First-principles data

Task: estimate the PBEsol result for monoclinic Sn2SrCs2SeS3 (Cm, no. 8).
Answer: computed band-gap energy 0.85 eV

Task: estimate the mBEEF result for tetragonal Au2AgLa (I4/mmm, no. 139).
Answer: computed band-gap energy 0.00 eV

In experiments on GeTe (distorted rock salt, R3m), the band gap is 0.6 eV.
Q: What does HSEsol give for orthorhombic GeTe (Cmc21, no. 36)?
A: The computed band-gap energy is 0.00 eV.

Measurements on unstrained CdSe (zincblende, F-43m) find a band gap of 1.7 eV (300 K).
Q: What does r2SCAN give for cubic CdSe (F-43m, no. 216) (+3% biaxial strain in the (111) plane, other dimensions held)?
A: The computed band-gap energy is 0.82 eV.

Measurements on unstrained BeTe (F-43m) find a band gap of 2.8 eV (indirect).
Q: What does HSE06 give for tetragonal BeTe (P42/mnm, no. 136) (-1% uniaxial strain along [110])?
A: The computed band-gap energy is 2.60 eV.

Q: What does r2SCAN give for MgH2 (Pnma)?
A: The computed band-gap energy is 2.45 eV.

Task: estimate the HSE06 result for trigonal ZnPbSeTe (P3m1, no. 156).
Answer: computed band-gap energy 0.62 eV

Task: estimate the HSE06 result for orthorhombic CdLa2Si (Pmmm, no. 47).
Answer: computed band-gap energy 0.00 eV